Computed values

Task: estimate the HSE06 result for Bi substituting for S in CsHS (space group I4/m) (1 in 8) (remark: doubtful: the k-mesh, or the interpolation on it, may be too coarse).
Answer: calculated widest gap in the density of states around EF 2.219 eV and calculated energy gap between occupied and unoccupied states 0.000 eV

Q: What does LDA+U give for MnC6N6H8O2 (space group C2/m, No. 12)?
A: The calculated widest gap in the density of states around EF is 3.780 eV and the calculated energy gap between occupied and unoccupied states is 3.780 eV.

Q: What does WC give for P_{Sb} in Sr3BSbO3 (space group P6_3/mmc, No. 194) (1 out of 6)?
A: The calculated widest gap in the density of states around EF is 2.217 eV and the calculated energy gap between occupied and unoccupied states is 2.217 eV.

Q: What does HSE06+D3(BJ) give for Hf4SSe7 (space group Pm, No. 6)?
A: The calculated widest gap in the density of states around EF is 1.163 eV and the calculated energy gap between occupied and unoccupied states is 1.163 eV.

Task: estimate the HISS result for ScInGaN3 (scandium indium gallium nitride) (space group P-3m1, No. 164).
Answer: calculated widest gap in the density of states around EF 3.345 eV and calculated energy gap between occupied and unoccupied states 3.345 eV

Task: estimate the B1WC result for YInSe3 (yttrium indium selenide) (space group R-3, No. 148).
Answer: calculated widest gap in the density of states around EF 2.142 eV and calculated energy gap between occupied and unoccupied states 2.142 eV

Q: What does GAM give for CuFeBr2I2 (space group P1)?
A: The calculated widest gap in the density of states around EF is 0.636 eV and the calculated energy gap between occupied and unoccupied states is 0.636 eV.

Task: estimate the HSE06 result for Na_{Rb} (site 2 of 2) in Rb2ThSnS4 (rubidium thorium tin sulfide) (space group P2/m, No. 10) (1 out of 8).
Answer: calculated widest gap in the density of states around EF 2.029 eV and calculated energy gap between occupied and unoccupied states 2.029 eV

Q: What does DD-r2SCANH give for CaMgSc4O8 (calcium magnesium scandium oxide) (space group R3m, No. 160)?
A: The calculated widest gap in the density of states around EF is 6.963 eV and the calculated energy gap between occupied and unoccupied states is 6.963 eV.

Task: estimate the optB88-vdW result for S_{N} (site 3 of 7) in YSc5InN7 (yttrium scandium indium nitride) (space group Cm, No. 8) (1 out of 28).
Answer: calculated widest gap in the density of states around EF 0.634 eV and calculated energy gap between occupied and unoccupied states 0.000 eV

Q: What does HSE06 give for Mn_{Ag} in stannite silver zinc tin sulfide (1 out of 8) (remark: doubtful: the moment doesn't fit the electron count, so bands are partly filled on this k-mesh)?
A: The calculated widest gap in the density of states around EF is 1.100 eV, the calculated energy gap between occupied and unoccupied states is 0.000 eV, the net magnetic moment of the simulation cell (spin only) is 4.75 Bohr magnetons and the largest single-site spin moment (m_max) is 4.450 Bohr magnetons.

Task: estimate the HSE06 result for Al_{Ga} (site 8 of 8) in Ga8As7Sb (space group P3m1, No. 156) (12.5% Al-doped).
Answer: calculated widest gap in the density of states around EF 0.615 eV and calculated energy gap between occupied and unoccupied states 0.615 eV

Task: estimate the rVV10 result for Te substituting for I (next to 1 Ca and 2 Sr) in SrCaI4 (space group P2/m) (1 in 16).
Answer: calculated widest gap in the density of states around EF 2.619 eV and calculated energy gap between occupied and unoccupied states 0.187 eV

Experiment gives LiNbO3 (R3c) an optical gap of 3.8 eV (optical absorption).
Task: estimate the M05-2X result for ilmenite-type lithium niobate.
Answer: calculated widest gap in the density of states around EF 8.858 eV and calculated energy gap between occupied and unoccupied states 8.858 eV

Q: What does HSE12 give for a neutral H interstitial in BaTi2AlO6 (space group Cm) (30-atom cell)?
A: The calculated widest gap in the density of states around EF is 1.198 eV, the calculated energy gap between occupied and unoccupied states is 0.000 eV, the net magnetic moment of the simulation cell (spin only) is 2 Bohr magnetons and the largest single-site spin moment (m_max) is 0.878 Bohr magnetons.

Experimentally, undoped Pb3O4 (red lead, P42/mbc) has a band gap of 2.14 eV.
Task: estimate the r²SCAN result for Hf_{Pb} (site 1 of 2) in red lead (space group Pbam, No. 55) (1 out of 12).
Answer: calculated widest gap in the density of states around EF 1.421 eV and calculated energy gap between occupied and unoccupied states 1.421 eV

In the lab, undoped MgMoO4 (C2/m) shows a band gap of 4.97 eV (single crystal, optical absorption edge).
Q: What does HSE06 give for Ag_{Mg} in wolframite-type magnesium molybdate (1 out of 4)?
A: The calculated widest gap in the density of states around EF is 1.270 eV, the calculated energy gap between occupied and unoccupied states is 1.040 eV, the net magnetic moment of the simulation cell (spin only) is 1 Bohr magnetons and the largest single-site spin moment (m_max) is 0.536 Bohr magnetons.

Experiment gives GeCu2O4 (I41/amd) an ordered moment of 0.89 μB (for Cu, 2 K, neutron powder diffraction).
Task: estimate the HSE06 result for GeCu2O4 (space group C2/c, No. 15).
Answer: calculated widest gap in the density of states around EF 3.189 eV, calculated energy gap between occupied and unoccupied states 3.189 eV and largest single-site spin moment (m_max) 0.762 Bohr magnetons

Task: estimate the HSE06 result for Br substituting for O (site 2 of 2) in Ba2SrO3 (space group Immm) (16.7% Br).
Answer: calculated widest gap in the density of states around EF 3.669 eV and calculated energy gap between occupied and unoccupied states 0.000 eV

When ZnTiO3 (R-3) is measured, the band gap is 3.1 eV.
Task: estimate the PBE0 result for LN-type zinc metatitanate.
Answer: calculated widest gap in the density of states around EF 5.232 eV and calculated energy gap between occupied and unoccupied states 5.232 eV

Task: estimate the r2SCAN+rVV10 result for Pt_{Cu} in CsCu3O2 (cesium copper oxide) (space group P-3m1, No. 164) (16.7% Pt-doped).
Answer: calculated widest gap in the density of states around EF 1.067 eV and calculated energy gap between occupied and unoccupied states 0.000 eV

Experimentally, ZrS2 (P-3m1) has a band gap of 1.82 eV.
Q: What does SCAN0 give for ZrS2 (space group C2/m)?
A: The calculated widest gap in the density of states around EF is 2.714 eV and the calculated energy gap between occupied and unoccupied states is 2.714 eV.

Experiment gives CdS (wurtzite, P63mc) a band gap of 2.42 eV (at Γ).
Task: estimate the HSE06 result for rock-salt cadmium sulfide (space group Fm-3m, No. 225).
Answer: calculated widest gap in the density of states around EF 1.239 eV and calculated energy gap between occupied and unoccupied states 1.239 eV

Q: What does HSE06 give for Sn substituting for Ga (site 3 of 4) in In2Ga2P3As (space group P1) (1 in 8) (remark: doubtful)?
A: The calculated widest gap in the density of states around EF is 0.482 eV.

Task: estimate the HSE06+D3(BJ) result for La substituting for Hf in HfCl2Br2 (space group P2/c) (1 in 6).
Answer: calculated widest gap in the density of states around EF 2.585 eV, calculated energy gap between occupied and unoccupied states 1.437 eV, net magnetic moment of the simulation cell (spin only) 1 Bohr magnetons and largest single-site spin moment (m_max) 0.446 Bohr magnetons

When undoped BaTiO3 (tetragonal, P4mm) is measured, the band gap is 3.3 eV.
Q: What does r2SCAN+D3(BJ) give for Ge_{O} in rhombohedral barium titanate (1 out of 21) (remark: doubtful)?
A: The calculated widest gap in the density of states around EF is 1.303 eV.

Q: What does PBEsol give for Ag2HgO4 (silver mercury oxide) (space group I4_1/a, No. 88)?
A: The calculated widest gap in the density of states around EF is 0.729 eV and the calculated energy gap between occupied and unoccupied states is 0.729 eV.

Q: What does r2SCAN0 give for Ba2SrB2O6 (space group R-3m)?
A: The calculated widest gap in the density of states around EF is 6.194 eV and the calculated energy gap between occupied and unoccupied states is 6.194 eV.

Experimentally, ScNbO4 (P2/c) has a band gap of 4.8 eV (monoclinic wolframite-type, powder, UV-vis diffuse reflectance).
Q: What does optB88-vdW give for wolframite-type ScNbO4 (space group P2/c)?
A: The calculated widest gap in the density of states around EF is 3.494 eV and the calculated energy gap between occupied and unoccupied states is 3.494 eV.

Task: estimate the HSE06 result for AlIn2PAs2 (space group P1, No. 1).
Answer: calculated widest gap in the density of states around EF 1.426 eV and calculated energy gap between occupied and unoccupied states 1.426 eV

Task: estimate the evGW@r2SCAN result for Te_{S} (next to 1 S) in BaPd2S4 (barium palladium sulfide) (space group P2_1/m, No. 11) (1 out of 32) (remark: doubtful: the step to a band edge, which was taken from another method's bands, may not hold here).
Answer: calculated widest gap in the density of states around EF 1.966 eV and calculated energy gap between occupied and unoccupied states 1.966 eV

Q: What does PBEsol give for Sb_{Te} (4-fold site) in InK6Te4Cl (space group P6_3mc, No. 186) (1 out of 8)?
A: The calculated widest gap in the density of states around EF is 1.471 eV and the calculated energy gap between occupied and unoccupied states is 0.000 eV.